According to DFT-PBE, trigonal Hf$_2$ZrC$_3$(10$\bar{1}$0) in P$\bar{3}$m1, no. 164 (5.7 Å thin film) has a work function Φ of 4.01 eV.

According to DFT-PBEsol, orthorhombic WCoB(0 0 1) in Pnma, no. 62 (9.8 Å thin film) has a work function Φ of 4.29 eV.

At the DFT-r2SCAN level, TlBS3 in P21/c shows a cell parameter a of 6.946 Å, a lattice constant b of 11.91 Å, a cell length c of 5.791 Å and a β angle of the conventional unit cell of 113.5 deg. In the lab, TlBS3 (P21/c) shows a = 6.874, b = 11.739, c = 5.775 Å (X-ray diffraction, on the paper's own axes).

At the DFT (LDA) level, a neutral vacant molybdenum site (site 1 of 4) in monoclinic Mo$_4$Se$_3$S$_5$ in Cm, no. 8 (24 atoms per supercell, pure elements as reference) (remark: doubtful: it includes the strain energy of another functional's geometry) shows a formation energy E$_f$ of 5.65 eV.

According to MACE-MPA-0+D3(BJ) (machine-learned potential), a neutral vacant beryllium site in hexagonal BeSe in P6$_3$mc, no. 186 (Se-rich chemical potentials, 36 atoms per supercell, biaxial ε$_∥$ = -3% in (0001)) has a formation energy E$_f$ of 1.63 eV.

At the DFT-PBE level, trigonal Zn$_2$SSe(11$\bar{2}$0) in P3m1, no. 156 (5.9 Å thin film) shows a γ$_{surf}$ of 0.35 J/m².

According to r²SCAN+D3(BJ), a phosphorus atom occupying a carbon lattice site (next to 4 Hf and 2 Ta) in tetragonal HfTa$_2$C$_3$ in I4/mmm, no. 139 (1 out of 15) has a DOS near E$_F$ (about ±0.4 eV) of 0.292 states/eV per atom.

According to DFT-PBE, orthorhombic CuS(0 0 1) in Cmcm, no. 63 (21.1 Å thin film) has a DOS near E$_F$ (about ±0.2 eV) of 0.224 states/eV per atom.